Computed values

formula; symmetry; system; expt.; method; remark; result
vanadium dioxide(B); C2/m; -; density = 4.05 g/cm³ (VO2(B)); r2SCAN+U; -; "D_calc 4.03 g/cm³; decomposition energy (negative if stable) 8 meV atom⁻¹; D(E_F) 0.25 per eV per atom"
Al₆MgAs₄Te₄; F4̄3m; -; -; HSE06 hybrid DFT; -; calculated band-gap energy 2.34 eV
In₂BiYO₆; I4/mmm; -; -; r2SCAN+rVV10; -; net magnetization 0.00 μB per atom
SnFeNiMgSe₄; Pmma; -; -; r2SCAN+rVV10; -; mean atomic volume 21.7 Å³/atom
Y2SiI2; P-3m1; (0001) surface; -; r2SCAN meta-GGA; -; γ_surf 0.02 J/m2
orthorhombic LaFeO3; Pnma; -; formation enthalpy = -1351 kJ/mol (compiled experimental thermochemistry); HSE06 hybrid DFT; -; formation energy -2.73 eV per atom
OsCr₃O₆F₂; P2₁2₁2; -; -; r2SCAN+rVV10; -; bulk modulus 204 GPa
NiAlSb; P3m1; -; -; r2SCAN+rVV10; -; mean atomic volume 18.1 Å³/atom
Zr3O; P6/mmm; -; -; GGA-PBEsol; -; "D_calc 6.85 g/cm³; decomposition energy (negative if stable) 65 meV atom⁻¹; D(E_F) 0.35 per eV per atom"
In₂Cu₂O₅; Pna2₁; -; -; r2SCAN+U; -; bulk modulus 146 GPa
FeMn₂S₃(112) surface; I4̄m2; -; -; r2SCAN meta-GGA; may be polar; γ_surf 0.95 J/m2
CoCuGa2; Fm-3m; (331) surface; -; r2SCAN meta-GGA; -; work function Φ 4.57 eV
CrGaO₃; C2/m; -; -; r2SCAN+U; -; net magnetization 0.00 μB per atom
LaGeP₂; P1; -; -; r2SCAN+rVV10; -; formation energy -0.92 eV per atom
CoFeNb₂; P2/c; -; -; PET-OMat, harmonic, on a structure that the potential relaxed and DFT didn't; -; "wavenumber of the lowest-lying q = 0 optical phonon computed with an ML potential (negative for an unstable mode) 7 cm^-1; ω_max(Γ) (MLIP, no LO-TO splitting) 292 cm^-1; MLIP-predicted frequency of the softest cell-doubling mode (negative for an unstable mode) 2 cm^-1; most negative phonon frequency (MLIP, 0 if no imaginary modes) 0 cm^-1; highest phonon wavenumber calculated with a machine-learning force field 294 cm^-1; mean phonon frequency ⟨ω⟩ (MLIP) 174 cm^-1"
spinel Cu2GeO4; I41/amd; -; ordered moment = 0.89 μB (for Cu, roughly, at 2 K, by neutron diffraction, on a powder); r2SCAN+U; -; "maximum on-site magnetic moment 0.73 Bohr magnetons; saturation magnetic polarisation J_s 0.00 T; energy advantage of parallel spin alignment over the best alternative arrangement -5 meV per magnetic atom"
Rh₄Fe₃Sc; Im3̄m; -; -; r2SCAN meta-GGA; -; mean atomic volume 14.1 Å³/atom
Cr₄Sr₃O₁₂; Im3̄m; -; -; GGA-PBEsol; -; formation energy -2.29 eV per atom
Ta₂ZrO₇; P2₁/c; -; -; r2SCAN meta-GGA; -; "D_calc 7.84 g/cm³; decomposition energy (negative if stable) 15 meV atom⁻¹; cohesive energy 7.42 eV per atom"
Ni₅Ca₆LiN₆; Pmmm; -; -; r2SCAN meta-GGA; -; bulk modulus 100 GPa
RuNb₂Te₆; C2/m; -; -; r2SCAN+rVV10; -; "D_calc 7.33 g/cm³; cohesive energy 4.36 eV per atom; D(E_F) 0.196 per eV per atom"
MoPdBa₂Te₄; P1̄; -; -; r2SCAN meta-GGA; -; "D_calc 6.13 g/cm³; decomposition energy (negative if stable) 70 meV atom⁻¹; cohesive energy 4.02 eV per atom; D(E_F) 0.31 per eV per atom"
Mg₅SrGe₃; P6₃/m; -; -; r2SCAN meta-GGA; -; "D_calc 3.55 g/cm³; decomposition energy (negative if stable) 74 meV atom⁻¹; cohesive energy 2.82 eV per atom; D(E_F) 0.30 per eV per atom"
SrLa2Te4; I-42d; -; -; r2SCAN meta-GGA; -; calculated E_g (direct) 1.67 eV